Calculated properties

With DFT (LDA), we obtain for PbF2 (P4/nmm) (compare: structure) a theoretical LDA band gap of 3.78 eV. Experimentally, PbF2 (CaF2 type, Fm-3m) has a band gap of 5.0 eV (approximate).

Calculations on SrCs3Br5 (C2/c, no. 15) (compare: mixture) with DFT (LDA) yield a theoretical LDA band gap of 4.12 eV.

Calculations on rock-salt TiN (compare: elements) with DFT (LDA) yield a theoretical LDA band gap of 0.00 eV. In experiments on it, the band gap is 0 eV (rock-salt (B1), a metal, no gap).

With DFT (LDA), we obtain for NbSc2LiC2 (P63/mmc, no. 194) (compare: elements) a theoretical LDA band gap of 0.00 eV.

With DFT (LDA), we obtain for CaNaC9 (P-3m1, no. 164) (compare: mixture) a theoretical LDA band gap of 0.00 eV.

Calculations on NiLaSb (P63/mmc, no. 194) (compare: mixture) with DFT (LDA) yield a theoretical LDA band gap of 0.00 eV.

Calculations on PtO2 (R-3m, no. 166) (compare: structure) with DFT (LDA) yield a theoretical LDA band gap of 1.23 eV. In experiments on PtO2 (P-3m1), the band gap is 1.8 eV (nanostructure, quoted from Jin et al.).

Calculations on Mg3B4O9 (C2/c, no. 15) (compare: mixture) with DFT (LDA) yield a theoretical LDA band gap of 5.27 eV.

With DFT (LDA), we obtain for CrB-type YSi (Cmcm, no. 63) (compare: elements) a theoretical LDA band gap of 0.00 eV. In the lab, it shows a band gap of 0 eV (metallic, no gap).

With DFT (LDA), we obtain for RbLiMgI4 (I-4) (compare: mixture) a theoretical LDA band gap of 3.60 eV.

With DFT (LDA), we obtain for Bi5MgPr3 (P63/mcm, no. 193) (compare: mixture) (remark: 4f levels left out) a theoretical LDA band gap of 0.00 eV.

With DFT (LDA), we obtain for CdCsAs (P63/mmc, no. 194) (compare: structure) a theoretical LDA band gap of 0.00 eV.

Calculations on Pt8Rh8Sc6Si7 (Fm-3m, no. 225) (compare: elements) with DFT (LDA) yield a theoretical LDA band gap of 0.00 eV.

With DFT (LDA), we obtain for Co2ScB2 (I4/mmm, no. 139) (compare: mixture) a theoretical LDA band gap of 0.00 eV.

Calculations on Li2GeO3 (Cmc21, no. 36) (compare: structure) with DFT (LDA) yield a theoretical LDA band gap of 3.87 eV. In the lab, Li2GeO3 (Cmc21) shows an optical gap of 6.0 eV.

Calculations on TlBCl4 (P-1, no. 2) (compare: structure) with DFT (LDA) yield a theoretical LDA band gap of 2.00 eV.

Calculations on orthorhombic CrLuO3 (compare: elements) with DFT (LDA) yield a theoretical LDA band gap of 1.08 eV.

Calculations on Li2Pt (P6/mmm) (compare: elements) with DFT (LDA) yield a theoretical LDA band gap of 0.00 eV.

With DFT (LDA), we obtain for LiMnPO4·6H2O (R3, no. 146) (compare: mixture) a theoretical LDA band gap of 2.17 eV.

With DFT (LDA), we obtain for AlMgLa (Imma, no. 74) (compare: mixture) a theoretical LDA band gap of 0.00 eV.

Calculations on NaLiBe2N2 (Aea2) (compare: mixture) with DFT (LDA) yield a theoretical LDA band gap of 1.17 eV.

With DFT (LDA), we obtain for Al3Mg8Ag3S14 (P21, no. 4) (compare: mixture) a theoretical LDA band gap of 2.57 eV.

Calculations on LiSrVO4 (P21/c) (compare: mixture) with DFT (LDA) yield a theoretical LDA band gap of 3.93 eV.

Calculations on TaKO3 (Ima2, no. 46) (compare: structure) with DFT (LDA) yield a theoretical LDA band gap of 3.74 eV. When TaKO3 (perovskite, Pm-3m) is measured, the band gap is 3.5 eV.